Computed values

GaSi2N2 (P-3m1, no. 164), wavelength: 633, thickness: 10
functional: PBEsol, from the optical spectrum
plasma energy of the free electrons: 5.40 eV

ScCd7 (Cmcm, no. 63)
functional: DFT (r2SCAN)
Fermi velocity: 5.91 10⁵ m/s

HfSb2O6 (P3, no. 143)
functional: r²SCAN+D4
electron mass in the lightest direction: 0.65 mₑ
electron mass in the heaviest direction: 0.81 mₑ
density-of-states mass of the electrons: 1.28 mₑ
electrons' distance to the next band at their edge: 1.78 eV
electrons' least distance to the next band, among the states near their edge: 1.62 eV
hole mass in the lightest direction: 0.44 mₑ

CaSO4 (calcium sulphate) (I222, no. 23)
functional: hybrid DFT (HSE06)
calculated band gap: 7.7 eV

Rh3H8 (Pm-3m, no. 221)
functional: isotropic Eliashberg theory in r²SCAN
superconducting temperature by isotropic Eliashberg theory in r2SCAN: 16.0 K

TaNbRe2 (Fm-3m)
functional: DFT (r2SCAN)
net magnetic moment: 0.0 μB/atom

cubic caesium antimonide (Fm-3m, no. 225)
functional: HSE06, of the electrons alone, at long wavelengths
birefringence: 0.000
refractive index: 2.530
measured: Cs3Sb (phase not stated): refractive index 1.98 (at 405 nm)

rhombohedral lead zirconium oxide (R3m, no. 160)
functional: hybrid DFT (HSE06)
calculated band gap: 4.2 eV

NiMoN2 (R3m, no. 160)
functional: DFT (r2SCAN)
formation energy: -0.3 eV/atom

pyrite-type nickel disulfide (Pa-3, no. 205)
functional: DFT (r2SCAN)
largest atomic moment: 1.31 μB
magnetisation: 0.00 T
lead of parallel spins over the best other order: -90 meV per magnetic atom
measured: ordered moment 1.17 μB (for Ni)

Cs2Pd3Te4 (Fmmm, no. 69)
functional: r²SCAN, of the electrons alone, at long wavelengths
birefringence: 0.427
refractive index: 2.898

InN (indium(III) nitride)
functional: hybrid DFT (HSE06)
volume: 15 Å³/atom
measured: volume 15.39 Å³/atom (diffraction)

CsNaO (P4/nmm, no. 129)
functional: r²SCAN+rVV10
formation energy: -1.3 eV/atom

Ba2Rh3Cd (R-3m)
functional: DFT (r2SCAN)
net magnetic moment: 0.0 μB/atom

SrP3 (C2/m, no. 12)
functional: r²SCAN+rVV10
density: 3.42 g/cm³
energy above competing phases: -40 meV/atom
cohesive energy: 3.94 eV/atom

BiRhS (Pca21)
functional: r²SCAN+D4
hole mass in the heaviest direction: 0.76 mₑ
holes' distance to the next band at their edge: 0.55 eV
complexity factor of the holes: 4.5